A sheet of SnGeSe2 [Pmc2_1, No. 26] (1-layer slab) was studied in LDA (remark: doubtful: it includes the strain energy of another functional's geometry), where its ΔEf equals -0.14 eV per atom.
CuGaPCl [I2_12_12_1, No. 24] was studied in r2SCAN+D3(BJ) (remark: doubtful: it includes the strain energy of another functional's geometry), where its ΔEf equals -0.41 eV per atom.
Within PET-OMat-S (machine-learned potential), ZrS [P6_3/mmc, No. 194] is found to have a ΔEf of -1.61 eV per atom.
tetragonal BaFe2As2 was studied in GGA-PBE (remark: doubtful), where its ΔEf equals -0.53 eV per atom.
Within r2SCAN+rVV10, Pt2SSe3 [P3m1, No. 156] (remark: doubtful: it includes the strain energy of another functional's geometry) is found to have a ΔEf of -0.44 eV per atom.
Ta2NbC3 [I4/mmm, No. 139] was studied in GGA-PBE, where its ΔEf equals -0.64 eV per atom.
Within PET-OMat-S (machine-learned potential), Fe2SeTe [P-6m2, No. 187] is found to have a ΔEf of 0.05 eV per atom.
Within SCAN, Mg2AsI [P3m1, No. 156] (remark: doubtful: it includes the strain energy of another functional's geometry) is found to have a ΔEf of -0.93 eV per atom.
RuIrCo3 [Cm, No. 8] was studied in LDA (remark: doubtful: it includes the strain energy of another functional's geometry), where its ΔEf equals 0.06 eV per atom.
HfSSe [P3m1, No. 156] was studied in GGA-PBEsol (remark: doubtful: it includes the strain energy of another functional's geometry), where its ΔEf equals -1.46 eV per atom.
Hf3As2 [C2/m, No. 12] was studied in SevenNet-l3i5 (machine-learned potential), where its ΔEf equals -0.87 eV per atom.
Within r2SCAN+rVV10, Hf2Ti5N7 [C2/m, No. 12] is found to have a ΔEf of -2.00 eV per atom.
NaLi3Ta4O12 [R32] was studied in SevenNet-0 (machine-learned potential), where its ΔEf equals -2.71 eV per atom.
pyrite-type PtSb2 [Pa-3] was studied in LDA (remark: doubtful: it includes the strain energy of another functional's geometry), where its ΔEf equals -0.49 eV per atom. Measurements on it find a formation enthalpy of -161 kJ/mol, or -0.556 eV per atom (at 298 K, by direct synthesis calorimetry).
A-type Y2O3 was studied in LDA, where its ΔEf equals -3.91 eV per atom. Experiment gives Y2O3 (Ia-3) a formation enthalpy of -1907 kJ/mol (298 K).
A sheet of Ga6Te5Se was studied in revPBE+D3(BJ) (remark: doubtful: it includes the strain energy of another functional's geometry), where its ΔEf equals -0.23 eV per atom.
Within GGA-PBEsol, CoNiSi4 [P4/mmm, No. 123] (remark: doubtful: it includes the strain energy of another functional's geometry) is found to have a ΔEf of -0.55 eV per atom.
Within GGA-PBE, W5Mo [Cmmm, No. 65] is found to have a ΔEf of 0.00 eV per atom.
Within r2SCAN+D3(BJ), a sheet of gamma-InSe (1-layer slab) (remark: doubtful: it includes the strain energy of another functional's geometry) is found to have a ΔEf of -0.61 eV per atom.
Within GGA-PBEsol, Ba2Si3Ge [Imm2, No. 44] is found to have a ΔEf of -0.42 eV per atom.
Within GGA-PBEsol, Cs2Mg2Br2ClI3 [Pm, No. 6] is found to have a ΔEf of -1.67 eV per atom.
In2O3 [C2/m, No. 12] was studied in GGA-PBEsol, where its ΔEf equals -1.56 eV per atom. When In2O3 (cubic, Ia-3) is measured, the formation enthalpy is -925.79 kJ/mol (298.15 K).
Within PBE+D3(BJ), Zintl phase NaTl (remark: doubtful: it includes the strain energy of another functional's geometry) is found to have a ΔEf of -0.14 eV per atom. Measurements on NaTl (Fd-3m) find a formation enthalpy of -37.65 kJ/mol (quoted from Kubaschewski).
Within PET-OMAD-S (machine-learned potential), Ta2Si3C5 [R3m, No. 160] is found to have a ΔEf of 0.01 eV per atom.
Within PBE+D3(BJ), a sheet of TiSnS4 [P2/m, No. 10] (1-layer slab) is found to have a ΔEf of -0.80 eV per atom.
In2AlGaS6 [R3, No. 146] was studied in PBE+D2 (remark: doubtful: it includes the strain energy of another functional's geometry), where its ΔEf equals -0.63 eV per atom.
InGa [Pm-3m] was studied in PET-OMat-S (machine-learned potential), where its ΔEf equals 0.05 eV per atom.
Hf2ZrC3 [P-3m1, No. 164] was studied in GGA-PBEsol, where its ΔEf equals -0.98 eV per atom.
Within GGA-PBEsol, Na5Li3F8 [I4/mmm, No. 139] is found to have a ΔEf of -2.77 eV per atom.
ScHf4AlN2 [P-6m2, No. 187] was studied in SevenNet-l3i5 (machine-learned potential), where its ΔEf equals -1.03 eV per atom.
CoNi2Si6 [I4/mmm, No. 139] was studied in r²SCAN (remark: doubtful: it includes the strain energy of another functional's geometry), where its ΔEf equals -0.41 eV per atom.
Within LDA, Hf2ZrS4Se2 [C2/m, No. 12] (remark: doubtful: it includes the strain energy of another functional's geometry) is found to have a ΔEf of -1.57 eV per atom.